Computed values

beta-Ga2O3 in C2/m, (100) surface, 11.9 Å film / GGA-PBE / ionization potential (IP): 7.00 eV
tetragonal InTe(101) surface in No. 140, 5.5 Å film / LDA / ionization potential (IP): 4.76 eV
ZnMnS$_2$(11$\bar{2}$0) surface in No. 156, 3.8 Å film / r²SCAN (remark: not the ground state) / ionization potential (IP): 5.67 eV
greenockite (CdS), (11$\bar{2}$0) surface plane, 6.2 Å film / GGA-PBE / ionization potential (IP): 6.11 eV; vs experimental value: CdS (P63mc): ionisation energy 7.26 eV (photoemission)
Al$_3$GaAs$_3$Sb(010) surface in No. 8, 6.1 Å film / PBE0@PBE (remark: doubtful: the step to a band edge, which was taken from another method's bands, may not hold here) / ionization potential (IP): 5.83 eV
ordered In$_{0.4}$Ga$_{0.6}$As(11$\bar{2}$0) surface in No. 160, 6.3 Å film / GGA-PBE / ionization potential (IP): 4.98 eV
In2GaAl2Sb5 in Imm2, (100) surface, 4.5 Å film / GGA-PBE / ionization potential (IP): 4.96 eV
diamond-cubic Ge(001) surface in No. 227, 14.4 Å film, hydrogen-capped / GGA-PBE / ionization potential (IP): 4.55 eV
SnO2 in I-4, (100) surface, 10.0 Å film / HSE06@PBE / ionization potential (IP): 9.31 eV; vs experimental value: SnO2 (P42/mnm): ionisation energy 7.9 eV (valence band maximum relative to vacuum)
GaBNP in R3m, (11-20) surface, 6.4 Å film / HSE06@PBE / ionization potential (IP): 5.79 eV
ZnLiSb(11$\bar{2}$0) surface in No. 186, 8.7 Å film / GGA-PBE / ionization potential (IP): 3.94 eV
ordered Sn$_{0.25}$Si$_{0.75}$(100) surface in No. 10, 5.7 Å film, hydrogen-capped / r²SCAN / ionization potential (IP): 4.99 eV